Simulation summary

Within GGA-PBEsol, Li₃MoO₃F₃ (R3) (at 1.5 GPa) is found to have a softest optical mode frequency at q = 0 (negative if unstable) of 160.6 cm-1, a relative permittivity ε_r (electronic contribution, averaged over directions) of 3.040, a zero-frequency electronic refractive index (directional average) of 1.744 and an extraordinary minus ordinary refractive index of -0.141.

B19 TiAu (Pmma) was studied in EAM (force field), where its softest optical mode frequency at q = 0 (negative if unstable) equals 49.27 cm-1.

ordered Mg₀.₂₅Zn₀.₇₅Se₀.₅Te₀.₅ (P3m1) (at 6 GPa) was studied in r²SCAN, where its softest optical mode frequency at q = 0 (negative if unstable) equals 20.55 cm-1.

Within GGA-PBEsol, HfTi₂Ga (P4/mmm) is found to have a softest optical mode frequency at q = 0 (negative if unstable) of 146.2 cm-1, an ab-plane electron-phonon resistivity at 300 K of 39.15 μΩ cm, a phonon-limited resistivity along the c axis at 300 K of 36.56 μΩ cm, a total EPC strength λ of 0.442 and an electron mean free path (EMFP) at 300 K of 3.457 nm.

Within r²SCAN+D3(BJ), Nb3MoS8 (R3m) (-3% biaxial strain in the (0001) plane) is found to have a softest optical mode frequency at q = 0 (negative if unstable) of 106.9 cm-1.

LaPt₂AgSi₂ (P3̄m1) was studied in MACE-MPA-0 (machine-learned potential), where its softest optical mode frequency at q = 0 (negative if unstable) equals 70.63 cm-1.

Within GGA-PBEsol, Hf2TiRuN4 (P2/m) is found to have a softest optical mode frequency at q = 0 (negative if unstable) of -56.02 cm-1.

As measured, Se (P3121) has a thermal conductivity of 2 W/(m K) (298 K) and a thermal conductivity of 4.52 W/(m K) (A8, along c). Within rVV10, trigonal Se (P3₁21) is found to have a softest optical mode frequency at q = 0 (negative if unstable) of 113.5 cm-1, a mean phonon thermal conductivity κ_ph at a temperature of 300 K of 2.664 W/m-K, a lattice contribution to the c-axis thermal conductivity at 300 K of 4.952 W/m-K and a mean κ_lat of the monoisotopic crystal at T = 300 K of 2.720 W/m-K.

BaCa3Ge8 (R32) (-1.5% uniaxial strain along [0001]) was studied in GGA-PBEsol, where its softest optical mode frequency at q = 0 (negative if unstable) equals -42.24 cm-1.

Within r²SCAN, ordered Rb₀.₂₅K₀.₇₅NaS (I4mm) (+1.8% shear strain between [100] and [001]) is found to have a softest optical mode frequency at q = 0 (negative if unstable) of 71.61 cm-1, a relative permittivity ε_r (electronic contribution, averaged over directions) of 3.260 and a zero-frequency electronic refractive index (directional average) of 1.805.

Within PET-MAD-S 1.6 (machine-learned potential), CuPF₆ (Fm3̄m) is found to have a softest optical mode frequency at q = 0 (negative if unstable) of -73.51 cm-1.

MnPdNi₄ (F4̄3m) was studied in MACE-MPA-0 (machine-learned potential), where its softest optical mode frequency at q = 0 (negative if unstable) equals 71.46 cm-1.

Within MACE-MPA-0 (machine-learned potential), ScInAl₂O₆ (P3̄m1) is found to have a softest optical mode frequency at q = 0 (negative if unstable) of 109.9 cm-1.

Hf₂ZrTi₃N₆ (C2/m) was studied in PET-MAD-S 1.6 (machine-learned potential), where its softest optical mode frequency at q = 0 (negative if unstable) equals 107.0 cm-1.

Within HSE, HfV₂WO₁₀ (P4) is found to have a softest optical mode frequency at q = 0 (negative if unstable) of 49.00 cm-1.

Within GGA-PBEsol, Hg₃Zn₃S₄Se₂ (P3m1) is found to have a softest optical mode frequency at q = 0 (negative if unstable) of 20.40 cm-1, a mean phonon thermal conductivity κ_ph at a temperature of 300 K of 1.769 W/m-K, a κ_L perpendicular to c at 300 K of 2.144 W/m-K and a mean κ_lat of the monoisotopic crystal at T = 300 K of 1.797 W/m-K.

Within GGA-PBEsol, NaLiAg₂HfS₄ (P4̄2m) (+2% biaxial strain in the (001) plane, other dimensions held) is found to have a softest optical mode frequency at q = 0 (negative if unstable) of 45.13 cm-1, a relative permittivity ε_r (electronic contribution, averaged over directions) of 4.419, a zero-frequency electronic refractive index (directional average) of 2.102 and an extraordinary minus ordinary refractive index of -0.228.

Within MACE-MPA-0 (machine-learned potential), La2Rh6BC (Fm-3m) (on the lattice of Sm2Rh6BC) is found to have a softest optical mode frequency at q = 0 (negative if unstable) of 82.75 cm-1.

Hf₂MoSiC₄ (P3m1) (+2.25% uniaxial strain along [1-100], other dimensions held) was studied in PET-OMAD-S (machine-learned potential), where its softest optical mode frequency at q = 0 (negative if unstable) equals 50.36 cm-1.

Pt₅Ag₃ (Cmmm) was studied in EAM (force field), where its softest optical mode frequency at q = 0 (negative if unstable) equals 69.33 cm-1.

SnC (P42/mnm) (+1% uniaxial strain along [001]) was studied in r²SCAN+D3(BJ)-ATM, where its softest optical mode frequency at q = 0 (negative if unstable) equals 47.74 cm-1.

When CuBiS2 (Pnma) is measured, the thermal conductivity is 0.5 W/(m K) (300 K). CuBiS2 (Pnma) was studied in r²SCAN, where its softest optical mode frequency at q = 0 (negative if unstable) equals 26.54 cm-1, its mean phonon thermal conductivity κ_ph at a temperature of 300 K equals 2.773 W/m-K and its mean κ_lat of the monoisotopic crystal at T = 300 K equals 2.776 W/m-K.

ordered Sn₀.₂₅Si₀.₇₅ (Pmmn) (-2.25% biaxial strain in the (010) plane, other dimensions held) was studied in PET-OMat-S (machine-learned potential), where its softest optical mode frequency at q = 0 (negative if unstable) equals 70.20 cm-1.

Within HSE, Sr₂YLaIr (P4/mmm) is found to have a softest optical mode frequency at q = 0 (negative if unstable) of 49.03 cm-1.